Computed values

DFT-r2SCAN run on ordered SnS0.2Se0.4Te0.4 in R3m (remark: doubtful: this method may have relaxed the cell to another structure than the given one; without LO-TO splitting) finished: ω_max(Γ) = 199 cm⁻¹
DFT-HSE06 run on Heusler TiNi2Ga in Fm-3m finished: average volume per atom = 12.4 Å3/atom [experimental value: volume 12.71 Å³/atom (diffraction)]
r²SCAN+D3(BJ) run on ordered AlSBr0.25Cl0.25I0.5 in P1 finished: heat of formation = -1.30 eV per atom
DFT-PBEsol run on YCu4Ag in F-43m finished: heat of formation = -0.24 eV per atom
DFT (LDA) run on Sc2SiSe in R-3m finished: average volume per atom = 19.2 Å3/atom
DFT-PBEsol run on TaMoAuPt in Pmmm finished: heat of formation = -0.22 eV per atom
HSE12s run on LaCo2GeSi in I4mm finished: calculated energy gap = 0.00 eV
DFT-HSE06 run on ZrAuAl in P6_3mc finished: heat of formation = -0.71 eV per atom
DFT-PBEsol run on ordered Mg0.75Hg0.25Te in Pm, lattice fixed to that of Cd3HgTe4 finished: calculated energy gap = 1.05 eV
DFT (LDA) run on IrPtSn4 in P4/mmm, +0.8% biaxial strain in the (001) plane finished: calculated energy gap = 0.00 eV
DFT-HSE06 run on Ru2PtGa4 in I4/mmm finished: average volume per atom = 15.1 Å3/atom
DFT-HSE06 run on Hf3Zn2CdGa6 in C2/m finished: calculated energy gap = 0.00 eV
vdW-DF2 run on Cd2SeS in P-4m2 finished: average volume per atom = 30.1 Å3/atom
DFT-r2SCAN run on ordered GaP0.4As0.4Sb0.2 in Imm2 finished: bulk elastic modulus = 74 GPa
RPA@r²SCAN run on cubic BaF2 finished: heat of formation = -4.13 eV per atom [experimental value: formation enthalpy -286.9 kcal/mol, or -4.147 eV/atom (single crystal, 298 K)]
vdW-DF-cx run on Ti2CuAg3 in P-6m2, +1.5% biaxial strain in the (11-20) plane finished: N(E) within ~0.2 eV of EF = 0.771 states/eV per atom, strain-induced change in total energy = 5.489 meV/atom, half-trace of the in-plane stress tensor (compression negative) = 3.308 GPa